Crystal, Symmetry, experimental value, Functional, Remark, Result
transjordanite (Ni2P), -, "a = 5.865, c = 3.387 Å (Guinier X-ray powder diffraction)", PBE0, -, lattice constant a 5.807 Å; c lattice constant 3.299 Å
defect chalcopyrite ZnGa2Se4, -, "a = 5.496, c = 10.99 Å (defect chalcopyrite, 298 K, structure uncertain)", HSE06+D3, -, lattice constant a 5.479 Å; c lattice constant 10.770 Å
MoPt2-type VPt2, No. 71, "a = 2.73, b = 3.8, c = 8.323 Å (diffraction, on the paper's own axes)", MS2, -, lattice constant a 2.707 Å; cell length b 3.835 Å; c lattice constant 8.256 Å
CoB, Pnma, "a = 5.247, b = 3.045, c = 3.954 Å (Guinier powder XRD, on the paper's own axes)", LDA, -, lattice constant a 5.031 Å; cell length b 3.029 Å; c lattice constant 3.849 Å
D023 HfAl3, No. 139, "a = 3.988, c = 17.14 Å (powder X-ray diffraction)", RPBE, -, lattice constant a 4.027 Å; c lattice constant 17.317 Å
cubic LiCu3TiS4, No. 215, "a = 5.506 Å (single crystal, 293 K, single-crystal X-ray diffraction)", AM05, -, lattice constant a 5.438 Å
tetragonal MnNi, No. 123, "a = 2.61, c = 3.49 Å (diffraction)", PBE+D3, -, lattice constant a 2.519 Å; c lattice constant 3.560 Å
filled skutterudite EuOs4Sb12, -, a = 9.319 Å (filled skutterudite), r2SCANh, -, lattice constant a 9.332 Å
LaSbS2Br2, P21/c, -, B3LYP, it relaxed far from the starting structure, lattice constant a 8.815 Å; cell length b 9.489 Å; c lattice constant 20.598 Å; interaxial angle β 102.85 degrees
triclinic AgBiP2S6, No. 2, "a = 6.383, b = 7.144, c = 9.537 Å (single crystal, 298 K, single-crystal X-ray diffraction, on the paper's own axes)", vdW-DF3-opt2, -, lattice constant a 6.399 Å; cell length b 7.150 Å; c lattice constant 9.555 Å; angle between the b and c axes 92.02 degrees; interaxial angle β 91.60 degrees; unit-cell parameter γ 95.29 degrees
cubic ZrN, -, a = 4.578 Å (fcc), PBE+D3, -, lattice constant a 4.559 Å
spinel MnV2O4, -, "a = 8.522 Å (cubic spinel, 298 K)", BLYP, -, lattice constant a 8.572 Å
orthorhombic GeS2, No. 43, "a = 11.66, b = 22.34, c = 6.86 Å (diffraction, on the paper's own axes)", LDA, -, lattice constant a 11.645 Å; cell length b 22.194 Å; c lattice constant 6.670 Å
foordite SnNb2O6, -, "SnNb2O6 (C2/c): a = 17.12 Å (film, 20 nm, X-ray diffraction, on the paper's own axes)", vdW-DF2, -, lattice constant a 17.610 Å; cell length b 4.999 Å; c lattice constant 5.769 Å; interaxial angle β 91.89 degrees
chalcopyrite ZnGeAs2, I-42d, "a = 5.67, c = 11.15 Å", PBE, -, lattice constant a 5.750 Å; c lattice constant 11.358 Å
CaMgSiO4 olivine, -, "a = 11.11, b = 6.389, c = 4.828 Å (diffraction, on the paper's own axes)", LDA, -, lattice constant a 10.921 Å; cell length b 6.271 Å; c lattice constant 4.768 Å